compound; space group; theory; bulk modulus [GPa]; experiment
ceria (CeO2); Fm-3m; MS2; 193; bulk modulus 202 GPa (cubic fluorite, high-pressure powder XRD)
hcp Tb; -; LAK; 42; bulk modulus 38.4 GPa (298 K)